hexagonal AlN [P6₃/mmc] by PET-MAD-S 1.6 (machine-learned potential) → mean atomic volume 8 Å³ per atom; vs observed: AlN (P63mc): volume = 10.43 Å³/atom (diffraction)
tetragonal Ba₂InNbO₆ [P4/mmm], pressurized to 1.5 GPa by PBEsol → mean atomic volume 14 Å³ per atom
NaNbN2 [R-3m] by PET-MAD-S 1.6 (machine-learned potential) → mean atomic volume 12 Å³ per atom
ThCr2B6 [Immm], -3% uniaxial strain along [001] by PBEsol → mean atomic volume 9 Å³ per atom; vs observed: unstrained ThCr2B6 (Immm): volume = 9.67 Å³/atom (diffraction)
orthorhombic MoNb₂O₈V [Cmm2] by PET-OMat-S (machine-learned potential) (remark: not the ground state; doubtful: it relaxed to a cell whose proportions differ from the given one's by over 8%) → mean atomic volume 12 Å³ per atom
calcite-type BO₃V by MACE-MPA-0 (machine-learned potential) → mean atomic volume 9 Å³ per atom; vs observed: volume = 8.64 Å³/atom (diffraction)
rhombohedral Sb, biaxial ε∥ = -2%, (101̄0) plane by PBE → mean atomic volume 31 Å³ per atom; vs observed: unstrained Sb (R-3m): volume = 30.20 Å³/atom (diffraction)
hexagonal Fe₇Ru [P6̄m2], pressurized to 4 GPa by LDA+SOC → mean atomic volume 10 Å³ per atom